Calculated properties

When an ultrathin sheet of rhombohedral GST-124 (R3m) (2 layers) is calculated with r²SCAN (remark: doubtful: the gap is so narrow that the bands may be crossed or inverted), the calculated minimum vertical band gap is 0.114 eV.
We ran PBE on the orthorhombic In3Al2As2Sb3(100) surface (Imm2) (6.7 Å film) (remark: doubtful: the gap is so narrow that the bands may be crossed or inverted) and found that its calculated minimum vertical band gap is 0.532 eV.
We ran HSE06+D3(BJ) on the rhombohedral In2Ga3PAs4(11-20) surface (R3m) (4.1 Å film) and found that its calculated minimum vertical band gap is 2.524 eV.
We ran PBE+D3(BJ) on an ultrathin sheet of triclinic manganese disulphide (P-1) (1 layer) and found that its calculated minimum vertical band gap is 0.791 eV.
We ran PBEsol on the (11-20) surface of InAlO3 (R3m) (9.7 Å film) and found that its calculated minimum vertical band gap is 1.463 eV.
We ran LDA on the trigonal ordered Ga0.5Al0.5N(11-20) surface (P3m1) (9.5 Å film) and found that its calculated minimum vertical band gap is 2.176 eV.
We ran rSCAN on the rhombohedral sodium bismuth tetrafluoride(11-20) surface (R-3m) (4.0 Å film) and found that its calculated minimum vertical band gap is 5.048 eV.
When the trigonal ordered Cd0.5Zn0.5Se(11-20) surface (P3m1) (4.1 Å film) is calculated with r2SCAN+D4, the calculated minimum vertical band gap is 2.877 eV. In the lab, bulk Cd0.5Zn0.5Se (alloy, F-43m) shows a band gap of 2.1 eV (experimental value quoted from Adachi's 2009 compilation).
We ran PBEsol+D3(BJ) on an ultrathin sheet of rhombohedral antimony tritelluride (R-3m) (2 layers) and found that its calculated minimum vertical band gap is 0.405 eV.
We ran LDA on rhombohedral ScGaO3 (R3c) and found that its calculated minimum vertical band gap is 3.905 eV.
When the (11-20) surface of Cd2HgS2Te (P3m1) (8.6 Å film) is calculated with HSE03, the calculated minimum vertical band gap is 1.734 eV.
We ran HSE06@PBE on the trigonal Cd2HgS2Se(11-20) surface (P3m1) (6.4 Å film) and found that its calculated minimum vertical band gap is 2.107 eV.
We ran PBE0@PBE on the monoclinic ordered Si0.5Ge0.5(100) surface (C2/m) (12.8 Å film, hydrogen-capped) and found that its calculated minimum vertical band gap is 2.181 eV.
We ran HSEsol on the (010) surface of HfSnO4 (Pnc2) (9.8 Å film) and found that its calculated minimum vertical band gap is 3.948 eV.
We ran HSE06@PBE on the tetragonal CsTlClBr(110) surface (P4mm) (3.4 Å film) and found that its calculated minimum vertical band gap is 4.121 eV.
We ran PBE+D4 on KTlCl2 (P-3m1) and found that its calculated minimum vertical band gap is 3.685 eV.
When an ultrathin sheet of trigonal HfSn3Se8 (P-3m1) (3 layers) is calculated with optB88-vdW, the calculated minimum vertical band gap is 0.325 eV.
We ran HSE06 on the rhombohedral Al3BAs4(11-20) surface (R3m) (7.7 Å film) and found that its calculated minimum vertical band gap is 1.708 eV.
We ran PBEsol on the monoclinic AlBN2(010) surface (Cm) (5.3 Å film) and found that its calculated minimum vertical band gap is 1.885 eV.
We ran PBE on the orthorhombic tritantalum pentanitride(001) surface (20.7 Å film) and found that its calculated minimum vertical band gap is 1.415 eV.
We ran HSE06@PBE on the orthorhombic ordered Sn0.5Ge0.5O2(010) surface (P21212) (10.2 Å film) and found that its calculated minimum vertical band gap is 2.976 eV.
We ran PBEsol on an ultrathin sheet of monoclinic ordered W0.5Mo0.5O3 (Pm) (1 layer) and found that its calculated minimum vertical band gap is 1.876 eV.
When SrGeMoO6 (P312) is calculated with HSE06@PBE, the calculated minimum vertical band gap is 3.768 eV.
We ran PBEsol on the trigonal Y3Si2I(11-20) surface (P-3m1) (4.1 Å film) and found that its calculated minimum vertical band gap is 0.482 eV.